First-principles data

hexagonal Cs2W3O9(TeO3) (P63, No. 173)
functional: PBE+D3
isotropic shear modulus: 28.5 GPa
isotropic Young's modulus: 72.4 GPa
isotropic Poisson's ratio: 0.272
elastic constant C11: 147 GPa
elastic constant C12: 57.9 GPa
elastic constant C13: 27.8 GPa

monoclinic NdPO4
functional: vdW-DF-cx
isotropic shear modulus: 61.9 GPa
isotropic Young's modulus: 159 GPa
isotropic Poisson's ratio: 0.287
elastic constant C11: 271 GPa
elastic constant C12: 69.9 GPa
elastic constant C13: 73.0 GPa
observed: shear modulus 61 GPa (polycrystal), Young's modulus 164 GPa (polycrystal)

Ni2SiO4 spinel
functional: rVV10
isotropic shear modulus: 87.9 GPa
isotropic Young's modulus: 230 GPa
isotropic Poisson's ratio: 0.309
elastic constant C11: 325 GPa
elastic constant C12: 138 GPa
elastic constant C13: 138 GPa
observed: shear modulus 106 GPa (spinel, single crystal, 298 K), C11 366 GPa (spinel, single crystal, 298 K), C12 155 GPa (single crystal, 293 K, Brillouin spectroscopy); Ni2SiO4 (olivine, Pnma): Poisson's ratio 0.29 (single crystal, 298 K, Hill average of single-crystal constants, Brillouin scattering)

orthorhombic Co2SiO4 (Pnma, No. 62)
functional: r2SCAN0
isotropic shear modulus: 66.1 GPa
isotropic Young's modulus: 174 GPa
isotropic Poisson's ratio: 0.317
elastic constant C11: 215 GPa
elastic constant C12: 107 GPa
elastic constant C13: 109 GPa
observed: shear modulus 62 GPa (olivine, single crystal, 298 K, isotropic average), Poisson's ratio 0.317 (300 K, isotropic, derived from measured elastic moduli)

ferroelectric LiNbO3 (R3c)
functional: r2SCAN+D4
isotropic shear modulus: 69.4 GPa
isotropic Young's modulus: 175 GPa
isotropic Poisson's ratio: 0.257
elastic constant C11: 212 GPa
elastic constant C12: 64.3 GPa
elastic constant C13: 71.3 GPa
observed: shear modulus 68 GPa, Young's modulus 170 GPa, Poisson's ratio 0.258 (trigonal, single crystal, 293 K, Hill average of single-crystal constants, adiabatic, resonance), C11 203 GPa (trigonal, 298 K), C12 53 GPa (trigonal, single crystal, 298 K), C13 75 GPa (single crystal)

β-GaS (P63/mmc, No. 194)
functional: r2SCAN+D4
isotropic shear modulus: 22.2 GPa
isotropic Young's modulus: 55.2 GPa
isotropic Poisson's ratio: 0.240
elastic constant C11: 123 GPa
elastic constant C12: 32.1 GPa
elastic constant C13: 9.5 GPa
observed: C11 157 GPa (β, single crystal, Brillouin scattering), C12 33 GPa, C13 14.3 GPa (single crystal)

ZnSO4·7H2O (P212121)
functional: revPBE+D3
isotropic shear modulus: 11.6 GPa
isotropic Young's modulus: 30.5 GPa
isotropic Poisson's ratio: 0.310
elastic constant C11: 39.1 GPa
elastic constant C12: 21.4 GPa
elastic constant C13: 20.9 GPa

MgAgAs-type HfNiSn
functional: HSE06
isotropic shear modulus: 87.4 GPa
isotropic Young's modulus: 217 GPa
isotropic Poisson's ratio: 0.239
elastic constant C11: 264 GPa
elastic constant C12: 75.5 GPa
elastic constant C13: 75.5 GPa
observed: shear modulus 65.9 GPa (half-Heusler, isotropic polycrystal, printed as c44, RUS), Young's modulus 161.1 GPa (half-Heusler, polycrystal, hot-pressed, RUS), Poisson's ratio 0.223 (half-Heusler, polycrystal, RUS)

brownmillerite-type Sr2Co2O5 (Ima2, No. 46)
functional: r2SCAN+D3
isotropic shear modulus: 48.0 GPa
isotropic Young's modulus: 126 GPa
isotropic Poisson's ratio: 0.312
elastic constant C11: 157 GPa
elastic constant C12: 93.1 GPa
elastic constant C13: 76.6 GPa

rock-salt TaC
functional: r2SCAN+D4
isotropic shear modulus: 235 GPa
isotropic Young's modulus: 574 GPa
isotropic Poisson's ratio: 0.222
elastic constant C11: 764 GPa
elastic constant C12: 134 GPa
elastic constant C13: 134 GPa
observed: shear modulus 220 GPa (B1, 300 K), Young's modulus 560 GPa, Poisson's ratio 0.24 (face centered cubic), C11 550 GPa (B1, single crystal, neutron data), C12 150 GPa (B1, single crystal, neutron data)

zinc-blende AlP
functional: r2SCAN+D3
isotropic shear modulus: 51.7 GPa
isotropic Young's modulus: 131 GPa
isotropic Poisson's ratio: 0.265
elastic constant C11: 139 GPa
elastic constant C12: 69.5 GPa
elastic constant C13: 69.5 GPa

hexagonal CsMnBr3 (P63/mmc, No. 194)
functional: r2SCAN+D3
isotropic shear modulus: 8.19 GPa
isotropic Young's modulus: 21.2 GPa
isotropic Poisson's ratio: 0.295
elastic constant C11: 31.9 GPa
elastic constant C12: 10.9 GPa
elastic constant C13: 6.5 GPa

cubic KTaO3
functional: revPBE
isotropic shear modulus: 119 GPa
isotropic Young's modulus: 292 GPa
isotropic Poisson's ratio: 0.227
elastic constant C11: 391 GPa
elastic constant C12: 72.0 GPa
elastic constant C13: 72.0 GPa
observed: shear modulus 124 GPa, Young's modulus 316 GPa, Poisson's ratio 0.27, C11 434.4 GPa (cubic perovskite, single crystal, Brillouin scattering), C12 103 GPa (cubic, single crystal, 298 K)

pyrite-type MnS2
functional: PBE+D3
isotropic shear modulus: 111 GPa
isotropic Young's modulus: 268 GPa
isotropic Poisson's ratio: 0.208
elastic constant C11: 377 GPa
elastic constant C12: 40.8 GPa
elastic constant C13: 40.8 GPa

cubic Eu (Im-3m, No. 229)
functional: LAK
isotropic shear modulus: 10.6 GPa
isotropic Young's modulus: 26.9 GPa
isotropic Poisson's ratio: 0.262
elastic constant C11: 24.4 GPa
elastic constant C12: 16.0 GPa
elastic constant C13: 16.0 GPa
observed: Eu (bcc, Im-3m): shear modulus 7.9 GPa (300 K), Young's modulus 18.2 GPa (298 K), Poisson's ratio 0.152

monoclinic LiN3 (C2/m, No. 12)
functional: revPBE+D3
isotropic shear modulus: 14.9 GPa
isotropic Young's modulus: 39.9 GPa
isotropic Poisson's ratio: 0.336
elastic constant C11: 67.0 GPa
elastic constant C12: 19.6 GPa
elastic constant C13: 17.7 GPa